Compound; Symmetry; System; Functional; Remark; Result; measured
beta-W; -; uniaxial strain ε = -1.5% along [110]; MS1; doubtful; DOS within ~0.2 eV of EF 0.349 states/eV per atom; -
Hf2Co7; C2/m, monoclinic; -; GGA-PBEsol; -; magnetization M 0.8 μB/atom; -
Sr2CoPt3Si4; P-4m2, tetragonal; -; PET-OMat-S (machine-learned potential); -; "elastic stiffness c44 59.21 GPa; Poisson's ratio νH in the Hill approximation 0.326; aggregate compressional wave velocity VP 4.400 km s⁻¹; polycrystalline shear wave velocity 2.234 km s⁻¹; elastic-constant Debye temperature TD 283.9 K"; -
B2ClBr5; Pm; -; HSE06+D3; -; calculated minimum direct band gap 5.359 eV; -
ordered In2.5Al0.5N2As; P3m1, trigonal; constrained to the In5AlN4P2 lattice; WC; -; calculated VBM–CBM gap 0.0 eV; -
Ga2AlBP3Sb; P3m1, trigonal; ε_biax = +1.5% in the (0001) plane; r²SCAN; -; "cell length a 3.865 Å; unit-cell parameter c 12.70 Å; mass density 3.963 g/cm³; ⟨dNN⟩ 2.332 Å; min. Sb–1NN distance 2.299 Å; largest Sb–ligand distance in the first coordination shell 2.523 Å"; -
NaInO2; R-3m, rhombohedral; -; PBEsol+D3; -; volume per atom 12 Å³/atom; -
SrPd4O8; R-3m, rhombohedral; ε_biax = -1.5% in the (0001) plane; AM05; -; calculated VBM–CBM gap 0.0 eV; -
Mo; Fm-3m; -; LAK; -; volume per atom 17 Å³/atom; Mo (Im-3m): volume = 15.59 Å³/atom (diffraction)
SrMnSn3; Pm-3m, cubic; constrained to the SrMnGa3 lattice; SevenNet-l3i5 (machine-learned potential); -; "polycrystalline shear modulus in the Voigt-Reuss-Hill approximation 27.27 GPa; E_Hill 75.27 GPa; elastic stiffness c11 240.4 GPa; elastic stiffness c12 36.44 GPa; elastic stiffness c44 6.25 GPa; Poisson's ratio νH in the Hill approximation 0.380"; -
ZnGeSe; P3m1; -; LDA; -; "DOS within ~0.2 eV of EF 0.312 states/eV per atom; ⟨vF⟩ 8.269 10⁵ m/s; polycrystalline shear modulus in the Voigt-Reuss-Hill approximation 35.97 GPa; E_Hill 92.00 GPa; elastic stiffness c11 112.8 GPa; elastic stiffness c12 31.53 GPa"; -
Sr2CuO3; Immm, orthorhombic; ε_biax = +3% in the (100) plane; BLYP; -; DOS within ~0.2 eV of EF 0.125 states/eV per atom; -
InYAl2N4; P3m1; +3% biaxial strain in the (0001) plane; GGA-PBEsol; -; "strain energy per atom 15.78 meV atom⁻¹; direction-averaged in-plane stress σip (positive for tension) 5.980 GPa"; -
Sc2SiSe; R-3m; -; MACE-MPA-0 (machine-learned potential); -; volume per atom 20 Å³/atom; -
HfZrPdS6; P1, triclinic; ε_biax = -2% in the (010) plane; rev-vdW-DF2; -; volume per atom 20 Å³/atom; -
BaZnCd6; P4/mmm, tetragonal; ε_biax = +1% in the (110) plane; r2SCAN+SOC; -; calculated VBM–CBM gap 0.0 eV; -
Mo5Cr; C2/m, monoclinic; uniaxial strain ε = -0.5% along [010]; OFR2; -; calculated VBM–CBM gap 0.0 eV; -
VCu8; I4/mmm, tetragonal; uniaxial strain ε = +3% along [001]; r²SCAN; not the ground state; volume per atom 12 Å³/atom; -
NbSi7C8; P3m1; -; GFN1-xTB (tight binding); -; DOS within ~0.4 eV of EF 0.228 states/eV per atom; -
NiAgCu5; R3m, rhombohedral; -; r²SCAN; -; "cell length a 2.599 Å; unit-cell parameter c 43.83 Å; mass density 9.412 g/cm³; ⟨dNN⟩ 2.515 Å; min. Ni–1NN distance 2.470 Å; largest Ni–ligand distance in the first coordination shell 2.709 Å"; -
CO2; Pbcn, orthorhombic; P = 4 GPa; HLE17; doubtful; harmonic average of the effective mass of holes over crystal directions 2.939 mₑ; -
ordered MgSe0.8Te0.2; R3m, rhombohedral; -; r²SCAN; -; CBM effective mass 0.22 mₑ; -
CdScAlS2Te2; C2, monoclinic; -; r²SCAN; -; "mass density 3.975 g/cm³; ⟨dNN⟩ 2.436 Å; cell length a 8.625 Å; length of lattice vector b 10.95 Å; unit-cell parameter c 6.119 Å; angle β between the conventional lattice vectors a and c 133.3 °"; -
AgCu; P4/mmm, tetragonal; -; HSE06; -; "DOS within ~0.2 eV of EF 0.226 states/eV per atom; ⟨vF⟩ 15.03 10⁵ m/s"; -